Computed values

With HSE06@PBE, we obtain for W3MoSe8 (P-6m2) a calculated energy band gap of 1.22 eV. With DFT (PBE), we obtain for SrAl$_6$ZrO$_{12}$ (C2) a unit-cell edge length a of 10.56 angstrom, a unit cell dimension b of 8.805 angstrom, a unit-cell parameter c of 5.997 angstrom, a theoretical density of 3.524 g/cm3, an average nearest-neighbor distance of 1.815 angstrom and an interaxial angle β in the conventional cell of 115.9 degrees. Calculations on ordered Sn$_{0.5}$Ge$_{0.25}$Si$_{0.25}$S$_2$ (Cmm2) with MACE-MPA-0 (machine-learned potential) (remark: without LO-TO splitting) yield a highest phonon wavenumber at q = 0 (without LO–TO splitting) of 351 cm-1. With GW (G₀W₀@PBE), we obtain for NaCl-type strontium oxide a calculated energy band gap of 5.09 eV. Experiment gives it a band gap of 6.0 eV. Calculations on Cu$_2$AlSn (P$\bar{6}$m2) with DFT (PBEsol) yield a ΔH$_f$ of -0.05 eV atom⁻¹. Calculations on MnRh$_2$Ge (Fm$\bar{3}$m) (in the unit cell of MnCo$_2$Ge) with SevenNet-0 (machine-learned potential) yield a softest optical mode frequency at q = 0 (negative if unstable) of 216.5 cm-1. With PET-OMat-S (machine-learned potential), we obtain for NbAl (P$\bar{6}$m2) a ΔH$_f$ of -0.19 eV atom⁻¹. Calculations on ordered AlAs$_{0.5}$Sb$_{0.5}$ (P3m1) with DFT (PBEsol) yield a theoretical density of 4.014 g/cm3, an average nearest-neighbor distance of 2.522 angstrom, a unit-cell edge length a of 4.183 angstrom, a unit-cell parameter c of 20.52 angstrom and a mean bond length between the Al site and its 4 nearest neighbours of 2.565 angstrom. With WC, we obtain for magnesium (Mg) (I4/mmm) an average DOS within approximately ±0.2 eV of the Fermi level of 0.431 states/eV per atom, an elastic tensor component C$_{11}$ of 27.66 GPa, an elastic tensor component C$_{12}$ of 40.73 GPa, an elastic tensor component C$_{13}$ of 34.77 GPa, an elastic tensor component C$_{33}$ of 51.56 GPa and an elastic tensor component C$_{44}$ of 35.17 GPa. With DFT (PBEsol), we obtain for Ga5Al3N8 (Cm) (+0.75% uniaxial strain along [001]) a first-shell N bond distance (max.) of 1.964 angstrom and an average strain perpendicular to the loading direction of -0.182 %. With GFN1-xTB (tight binding), we obtain for In$_2$Ga$_3$AlP$_6$ (P3m1) (remark: without LO-TO splitting) a highest phonon wavenumber at q = 0 (without LO–TO splitting) of 398 cm-1. Calculations on Na$_2$CoGeO$_4$ (P$\bar{3}$m1) with PET-OMat-S (machine-learned potential) yield a mean atomic volume of 12.9 Å³/atom. In experiments on Na2CoGeO4 (Pc), the volume is 13.38 Å³/atom (diffraction).